Relaxed structures from a DFT study of interstitial B in CdS (P63mc)

They can include metastable forms and reference structures, such as a clean host or a free molecule. Learned potentials proposed many of the starting structures, and made any amorphous part.

A periodic cell (BCd24S24, atomic moments summing to 0.6 μB), relaxed in r2SCAN+rVV10 with forces of up to 0.30 eV/Å left:
49
Lattice="8.2872 0 -6.7361 -4.1436 7.1769 -6.7361 4.1436 7.1769 6.7361" pbc="T T T"
Cd 4.223 4.844 -10.063
S 2.054 8.384 -7.55
S 6.268 8.399 -7.551
S 4.16 4.959 -7.543
B 6.18 1.621 -7.285
Cd 8.159 2.402 -6.688
Cd 2.049 6.027 -6.684
Cd 6.303 6.021 -6.7
Cd -2.035 6.067 -6.716
Cd 4.147 9.447 -6.665
Cd 4.255 2.638 -6.565
Cd 6.27 12.775 -6.634
S -2.008 6.026 -4.188
S 2.142 6.015 -4.154
S 6.32 6.042 -4.159
S 0.089 9.592 -4.181
S 8.341 9.658 -4.245
S 6.282 13.209 -4.178
S 8.383 2.433 -4.14
S 4.253 9.586 -4.137
S 4.175 2.453 -4.05
Cd 6.301 1.273 -3.351
Cd 2.118 1.223 -3.254
Cd 0.048 4.836 -3.344
Cd 8.363 4.809 -3.304
Cd 4.244 4.866 -3.324
Cd -1.987 8.411 -3.347
Cd 2.16 8.415 -3.345
Cd 6.351 8.415 -3.278
Cd 4.21 11.993 -3.349
S 9.662 7.509 -1.492
S 0.113 11.958 -0.875
S 8.247 4.644 -0.769
S 0.045 4.808 -0.83
S 4.28 4.843 -0.802
S 2.157 8.392 -0.803
S 6.342 8.492 -0.755
S 4.154 12.006 -0.815
S 2.052 1.29 -0.739
Cd 2.145 5.951 -0.123
Cd 4.164 2.451 0.013
Cd 6.327 6.099 0.035
Cd 0.063 9.577 -0.045
Cd 4.234 9.612 -0.023
S 2.132 5.903 2.403
S 4.252 9.629 2.529
S 6.298 6.044 2.572
Cd 2.169 8.365 2.909
Cd 4.218 4.823 3.318

A periodic cell (BCd48S48, atomic moments summing to 0.6 μB), relaxed in r2SCAN+rVV10:
97
Lattice="0 0 13.4722 12.4308 7.1769 0 0 14.3539 0" pbc="T T T"
Cd 4.087 2.45 0.006
Cd 2.103 5.98 0.028
Cd 4.114 9.565 0.012
Cd 12.239 9.555 0.017
Cd 6.109 13.149 0.016
Cd 8.189 16.546 0.021
Cd 8.308 9.786 0.146
Cd 10.321 19.916 0.075
S 4.149 2.415 2.543
S 6.202 5.993 2.498
S 10.341 6.01 2.534
S 10.354 13.148 2.508
S 2.078 13.176 2.523
S 6.188 13.168 2.549
S 8.279 16.712 2.547
S 12.412 16.739 2.518
S 0.028 2.406 2.579
S 2.082 5.997 2.567
S 4.113 9.583 2.553
S 8.241 9.601 2.672
Cd 8.247 4.771 3.303
Cd 0.01 11.963 3.307
Cd 4.153 4.798 3.39
Cd 2.053 8.388 3.393
Cd 6.159 8.355 3.38
Cd 10.367 8.432 3.373
Cd 4.128 11.965 3.392
Cd 8.274 12.023 3.393
Cd 12.429 11.978 3.365
Cd 10.356 15.524 3.37
Cd 2.092 15.557 3.37
Cd 6.194 15.555 3.395
S 0.048 11.924 5.839
S 8.227 19.095 5.839
S 4.162 4.785 5.927
S 6.188 8.343 5.912
S 2.075 8.36 5.927
S 10.352 8.354 5.926
S 4.132 11.938 5.925
S 8.285 12.004 5.923
S 12.424 11.969 5.903
S 2.089 15.533 5.906
S 6.193 15.538 5.922
S 10.36 15.544 5.907
Cd 10.351 20.239 6.527
Cd 8.244 9.592 6.641
Cd 0.023 2.394 6.678
Cd 2.077 5.965 6.736
Cd 0.002 9.556 6.74
Cd 2.068 13.152 6.747
Cd 8.279 16.724 6.724
Cd 4.135 2.398 6.756
Cd 6.229 5.973 6.788
Cd 4.141 9.551 6.774
Cd 6.187 13.15 6.752
Cd 10.371 13.162 6.764
S 10.354 20.166 9.058
S 0.046 2.405 9.233
S 8.284 9.591 9.184
S 4.14 2.4 9.283
S 2.08 5.957 9.266
S 6.256 5.999 9.316
S 0.015 9.544 9.268
S 4.19 9.539 9.302
S 6.198 13.131 9.277
S 10.372 13.147 9.292
S 2.064 13.161 9.279
S 8.278 16.711 9.254
Cd 10.402 8.28 9.562
Cd 0.006 4.787 10.141
Cd 4.166 4.796 10.106
Cd 2.096 8.352 10.08
Cd 4.129 11.937 10.106
Cd 8.29 11.95 10.091
Cd 2.086 15.542 10.146
Cd 6.205 15.529 10.086
Cd 10.36 15.549 10.099
Cd 8.306 19.096 10.119
Cd 12.42 19.125 10.069
Cd 6.29 8.389 10.187
S 9.601 7.483 11.927
S 4.179 4.83 12.639
S 2.079 8.352 12.617
S 0.042 11.923 12.608
S 4.069 11.952 12.637
S 8.234 12.1 12.618
S 6.087 15.51 12.615
S 10.348 15.56 12.629
S 1.992 1.275 12.671
S 0.037 4.798 12.66
S 6.251 8.478 12.712
S 8.177 18.928 12.652
B 10.255 8.761 12.874
Cd 6.266 6.055 13.425
Cd 10.386 13.16 13.43
Cd 0.021 9.525 13.454
Cd 2.051 13.239 13.461
